Calculated properties

When TaWTi6C8 (P2/m) is calculated with rev-vdW-DF2, the formation energy is -0.88 eV per atom. When Al2PSb (Cm) is calculated with revPBE+D3, the volume is 24.7 Å³ per atom. We ran DFT-PBE on t-Te(0001) surface (6.0 Å film) and found that its ionization energy is 5.62 eV. In the lab, Te (P3121) shows an ionisation energy of 4.9 eV (photoemission threshold). When germanium at the silicon position in low cristobalite (SiO2) (1 in 8) is calculated with PBE0@PBE, the computed widest gap near the Fermi level is 7.665 eV and the computed gap between filled and empty levels is 7.665 eV. In the lab, undoped SiO2 (amorphous, fused silica) shows a band gap of 9.0 eV (298 K). When Pd4Au3Ag2In3 (Imm2) is calculated with MACE-MPA-0 (machine-learned potential), the bulk modulus is 109 GPa. When K5Ba2Sb3(100) surface (I4/mmm, no. 139) (5.8 Å film) is calculated with PET-MAD-S 1.6 (machine-learned potential), the surface energy is 0.27 J/m². We ran DFT-PBEsol on α-Mg3Bi2 (P-3m1, no. 164) and found that its lattice constant a is 4.661 Å and its lattice constant c is 7.316 Å. As measured, Mg3Bi2 (P-3m1) has a = 4.68, c = 7.42 Å (D5_2 type). We ran PET-MAD-S 1.6 (machine-learned potential) on Li4Mg8Ga3Ag (Pm-3m, no. 221) and found that its shear modulus (Hill average) is 33.12 GPa, its Young's modulus (Hill average) is 78.80 GPa, its highest zone-centre vibration of the computed cell is 362.1 cm⁻¹, its energy of mixing from LiMg2Ag and LiMg2Ga in the Fm-3m structure is -12.26 meV/atom, its Poisson's ratio (Hill average) is 0.190 and its longitudinal speed of sound in a polycrystal is 5.271 km/s. We ran DFT (LDA) on CoCuAl2 (P4/mmm, no. 123) (remark: doubtful: it includes the strain energy of another functional's geometry) and found that its formation energy is -0.44 eV per atom. We ran PBE+D3(BJ) on a 2D sheet of WSSe (R3m, no. 160) (3 layers) and found that its computed band gap is 0.49 eV. Experiment gives WSSe (R3m) an optical gap of 1.77 eV (film, 1 layer, 295 K, micro-photoluminescence peak). When PbSnO2 (Pmma, no. 51) is calculated with HSE06@PBE, the computed smallest direct gap is 0.890 eV. When L1₁-ordered PtCu(11-20) surface (8.2 Å film) is calculated with EAM (force field), the surface energy is 2.61 J/m². When N substituting for S in La4Se3S (Pm-3m) (1 in 4) is calculated with MACE-MPA-0 (machine-learned potential), the substitution energy is 2.18 eV. When ilmenite MgSnO3(11-20) surface (7.9 Å film) is calculated with PBE+D3, the ionization energy is 6.77 eV. We ran rev-vdW-DF2 on vanadium at the tungsten position in TaWSe2Te2 (P-6m2, no. 187) (1 in 4) and found that its substitution energy is -0.52 eV. When Cd4Se2STe (Pmm2) is calculated with WC, the electron effective mass is 0.06 electron masses. When the (110) surface of B2 HfCo (Pm-3m) (6.6 Å film) is calculated with DFT-PBEsol (remark: not the ground state; doubtful), the magnetic moment is 0.03 μB per atom. We ran DFT-HSE06 on ordered Zr0.5Ti0.5O2(100) surface (I-4m2, no. 119) (3.9 Å film) and found that its computed smallest direct gap is 5.627 eV. In the lab, bulk Zr0.5Ti0.5O2 (alloy, Pbcn) shows a band gap of 3.65 eV (diffuse reflectance at room temperature). We ran SevenNet-0 (machine-learned potential) on Pb substituting for In (next to 1 Ga, 2 S and 1 Se) in In2Ga2S3Se (Pm) (1 in 8) (remark: doubtful: it relaxed to a cell whose proportions differ from the given one's by over 8%) and found that its substitution energy is 0.46 eV. We ran r2SCAN+rVV10 on the (11-20) surface of TaPbSe2 (P-6m2) (8.5 Å film) and found that its work function is 4.20 eV. We ran DFT-PBE on HfSn3S5Se2Te (P1) and found that its computed band gap is 0.00 eV. We ran DFT (LDA) on a neutral Si vacancy (site 2 of 4) in CoNi3Si8 (C2/m) (36-atom cell, from the pure elements) (remark: doubtful: it includes the strain energy of another functional's geometry) and found that its formation energy is 1.65 eV. When a (001)-cut slab of Ru2Al3 (about 7 Å thick) is calculated with PW91 (remark: doubtful), the density of states within about 0.2 eV of the Fermi level is 0.198 states/eV per atom. We ran optB88-vdW on Hf2TiN3 (Immm, no. 71) and found that its density of states within about 0.4 eV of the Fermi level is 0.367 states/eV per atom. We ran DFT-PBEsol on a 2D sheet of TlInI2 (remark: doubtful: it includes the strain energy of another functional's geometry) and found that its energy of mixing from InI and TlI as such sheets is 0.833 meV/atom. We ran DFT-r2SCAN on a 2D sheet of 1T-TiSe2 (P-3m1, no. 164) (2 layers) and found that its work function is 5.49 eV. We ran DFT-HSE06 on ordered Sc0.5In0.5N (Pmmn, no. 59) and found that its computed smallest direct gap is 3.226 eV. When LiAlO2(001) surface (P41212, no. 92) (6.3 Å film) is calculated with PBE+D3, the ionization energy is 6.46 eV. We ran PBE+D3(BJ) on tungsten at the molybdenum position in 2H-MoS2 (under +1.5% of biaxial strain in the (0001) plane, 1 in 8) and found that its lattice constant a is 3.195 Å, its lattice constant c is 12.01 Å, its mean distance from the doped site to its 6 nearest neighbours is 2.410 Å and its change in volume per atom is 0.060 %. We ran PET-OMat-S (machine-learned potential) on Ti4Fe8Sn3C (Pm-3m, no. 221) and found that its volume is 12.9 Å³ per atom. We ran optB88-vdW on a 2D sheet of ordered GeS0.5Se0.5 (P21/m, no. 11) (1 layer) and found that its electron affinity is 3.40 eV. When the (100) surface of TaNb3O8 (Cmmm) (10.4 Å film) is calculated with DFT-PBEsol, the surface energy is 0.97 J/m².